First-principles data

According to DFT (PBEsol), Y3Ir (Cmcm) has a formation enthalpy of -0.50 eV/atom.

According to rSCAN, HfPbSi2O8 (P3) has an average electron effective mass of 1.27 mₑ.

According to LAK, LiLuNiGe (F-43m) (on the lattice of LiLuNiSi) has an average electron effective mass of 0.52 mₑ.

According to DFT (PBEsol), SrCaS2O8 (R-3) has a volume per atom of 12.8 Å^3/atom.

At the r2SCAN+rVV10 level, Fe2B (I4/mcm) (+2.4% (001) biaxial strain, out-of-plane dimension fixed) (remark: doubtful) shows an elastic strain energy of 16.81 meV/atom and an average in-plane normal stress (+ tensile, − compressive) of 11.83 GPa.

At the DFT (r2SCAN) level, Ag3TlGa2Te6 (I-4) shows a bulk modulus K of 43 GPa.

According to r2SCAN+D3(BJ), Bi3Se4 (R-3m) ([0001] axis strained uniaxially by -1%) has a lattice constant a of 4.331 Å, a lattice parameter c of 37.38 Å, a ρ of 7.735 g/cc, an average nearest-neighbor distance of 2.903 Å, a shortest bond length from Se to its first coordination sphere of 2.852 Å and a d_max from Se to its first coordination shell of 3.166 Å. Experimentally, unstrained Bi3Se4 (R-3m) has a = 4.22, c = 40.4 Å (diffraction).

At the DFT (PBEsol) level, HfInTe2 (R-3m) shows a volume per atom of 31.1 Å^3/atom.